Computed values

As measured, Ga2Te5 (I4/m) has a smallest direct gap of 1.36 eV (film, optical absorption corrected for scattering). With r2SCAN+rVV10, we obtain for Pt substituting for Te (4-fold site) in Ga2Te5 (I4/m) (1 in 20) a calculated widest gap near the Fermi level of 1.184 eV and a calculated gap between filled and empty levels of 1.184 eV.